Calculated properties

crystal, symmetry, case, measured, functional, V/N [Å3/atom]
Mg2Zn2S3Se, P3m1, -, -, r²SCAN, 21.9
ordered Rb₀.₅Na₀.₅GeH₃, Pm, -, -, r²SCAN, 17.4
SrN3I, P21/m, -, -, vdW-DF-cx, 19.8
PtSe2, R-3m, at 2 GPa, PtSe2 (P-3m1) at ambient pressure: volume 20.18 Å³/atom (diffraction), optB88-vdW, 22.3
Ti₂HfN₂, Immm, -, -, HISS+SOC, 12.1
zinc blende HgTe, -, -1.2% equibiaxial strain in (001), unstrained HgTe (F-43m): volume 33.85 Å³/atom (diffraction), CAM-B3LYP, 34.9
CdHfAs2, R-3m, -, -, SevenNet-l3i5 (machine-learned potential), 22.1
VNbS₃Te, P3m1, -, -, rVV10, 20.9
MnTe, Cmc2₁, +1.2% equibiaxial strain in (100), unstrained MnTe (P63/mmc): volume 25.20 Å³/atom (diffraction), r²SCAN, 31.9
Mg₃Sr₃CaBa₅, Cmm2, -, -, r²SCAN, 49.7
ordered In₀.₅Al₀.₅N, Pmc2₁, -2.4% equibiaxial strain in (010), -, SevenNet-0 (machine-learned potential), 12.7
antiperovskite PbSr₃O, -, +2% equibiaxial strain in (110), unstrained PbSr3O (Pm-3m): volume 27.32 Å³/atom (diffraction), r2SCAN+rVV10, 28.0
La3ScO, Pm-3m, -, -, DFT-LDA, 24.7
InCuTe₂, I-42d, -, volume 29.33 Å³/atom (diffraction), PET-OMAD-S (machine-learned potential), 29.7
LiCl, F-43m, -, LiCl (Fm-3m): volume 17.00 Å³/atom (diffraction), PBEsol+SOC, 20.1
PdZrGeSi, Pmn2₁, -, -, AM05, 16.1
ordered Mg₀.₄Cd₀.₆S, R3m, +0.75% equibiaxial strain in (0001), -, MS1, 24.8
quartz (SiO₂), P3₂21, +2% equibiaxial strain in (0001), unstrained SiO2 (P3221): volume 12.55 Å³/atom (diffraction), SCAN+rVV10, 12.7
Mg2AuAg, P4/mmm, -, -, optB88-vdW, 18.2
Sn₃AgAu₄, Pmm2, -, -, r²SCAN, 22.2
ScTlTe₂, R3m, -, -, HISS, 31.9
BaScAgSe3, Cmcm, -, -, r2SCAN+D3(BJ)-ATM, 25.2
BaLi2AgZn, I4mm, -, -, DFT-LDA, 22.4
Cu₂Se, P4₃2₁2, -, Cu2Se (F-43m): volume 16.60 Å³/atom (diffraction), vdW-DF3-opt1, 15.9